Calculated properties

[DFT (r2SCAN)] Cu2SO5 (C2/m): computed bandgap = 0.00 eV
[DFT (PBEsol)] GaAl2P2Sb (Cm): computed max. energy gap near EF = 0.722 eV, computed energy separation between the highest filled and lowest empty states = 0.722 eV
[MACE-MPA-0 (machine-learned potential)] Mg3ZnO4 (Cm): enthalpy of formation = -2.47 eV atom⁻¹
[r²SCAN+rVV10] ordered W0.5Mo0.5S1.5Se0.5, As(S) center (site 2 of 3) in a sheet, 8.33% As-doped (remark: doubtful): M_tot per cell = 0.000 μB, largest local spin magnetic moment μ_spin = 0.000 μB
[BEEF-vdW] RhPd4Zn5 (P4/mmm): near-Fermi-level density of states (DOS, window half-width ≈ 0.2 eV) = 0.271 states/eV per atom
[r²SCAN+rVV10] Pb2Bi2S3Po2 (P-3m1), neutral Pb-on-S antisite (next to 3 Bi and 3 Pb), 36-atom cell: M_tot per cell = 2 μB, largest local spin magnetic moment μ_spin = 0.423 μB
[B1WC] Li5HF4 (R-3m): computed max. energy gap near EF = 6.499 eV, computed energy separation between the highest filled and lowest empty states = 6.499 eV
[r²SCAN+D3(BJ)] Zr3S4Se2 (P-3m1), V substituting for Zr (next to 6 S), 16.7% V: M_tot per cell = 1 μB, largest local spin magnetic moment μ_spin = 1.531 μB
[DFT (PBEsol)] Mg4Au3Bi (R-3m), neutral B(i) center, supercell size: 32 atoms: near-Fermi-level density of states (DOS, window half-width ≈ 0.4 eV) = 0.284 states/eV per atom
[r²SCAN+D3(BJ)] ordered In0.4Al0.6N (C2), (100) slab, 3.6 Å slab: valence band maximum below the vacuum level = 5.10 eV
[DFT (PBEsol)] In2GaP2As (P-3m1): elastic modulus C33 = 117.9 GPa, elastic modulus C44 = 50.65 GPa, Poisson's ratio from the Hill-averaged bulk and shear moduli = 0.326, longitudinal wave velocity of the polycrystalline aggregate = 4.553 km/s, isotropic aggregate VS = 2.312 km/s, Debye characteristic temperature from elastic data = 285.4 K
[hybrid DFT (HSE06)] CaAl2Se4 (I422): electron band mass = 0.22 m_0
[DFT (r2SCAN)] Mn2ZnC, film with its surfaces parallel to the (11-20) planes, ~8 Å thick, indexed on the ordered crystal's axes, outermost Mn replaced by Cu: magnetic moment = 0.66 Bohr magnetons per atom
[PET-MAD-S 1.6 (machine-learned potential)] Y4ScCu5 (P4/mmm), (110) surface, 9.6 Å film: surface energy per unit area = 1.07 J/m^2
[r²SCAN+SOC] Mg2PtPd3 (Cmmm): near-Fermi-level density of states (DOS, window half-width ≈ 0.2 eV) = 0.430 states/eV per atom
[TPSSh] Bi2YInO6 (Pc): computed bandgap = 3.83 eV
[hybrid DFT (HSE06)] MgRhNiIn (F-43m), neutral Mg vacancy, 32-atom cell: near-Fermi-level density of states (DOS, window half-width ≈ 0.4 eV) = 0.288 states/eV per atom
[hybrid DFT (HSE06)] TiTaNb2N4 (P4mm), (110) slab, 10.8 Å slab: computed bandgap = 0.00 eV
[hybrid DFT (HSE06)] TlCuZrSe3 (Cmcm), neutral Se vacancy (4-fold site), 36-atom cell, from the pure elements (remark: doubtful: it includes the strain energy of another functional's geometry): formation enthalpy = 2.84 eV
[hybrid DFT (HSE06)] zinc blende boron monophosphide (F-43m): computed Eg^dir = 4.360 eV; vs lab value: BP (F-43m): smallest direct gap = 4.25 eV (film, photo- and electroreflectance)
[DFT (PBEsol)] PtAuAg2 (P-6m2), (11-20) slab, 8.4 Å slab: near-Fermi-level density of states (DOS, window half-width ≈ 0.2 eV) = 0.561 states/eV per atom
[DFT (PBEsol)] CsTlO2 (R-3m), neutral V(Cs) center, supercell size: 28 atoms: computed max. energy gap near EF = 1.025 eV, computed energy separation between the highest filled and lowest empty states = 0.000 eV
[PET-OMat-S (machine-learned potential)] La6InSn2 (P-62m): lowest zone-centre optic mode frequency (negative when imaginary) = 31.89 cm-1
[vdW-DF2] La6GeBi2Te3 (C2/m), neutral La(i) center, supercell size: 36 atoms: near-Fermi-level density of states (DOS, window half-width ≈ 0.4 eV) = 0.572 states/eV per atom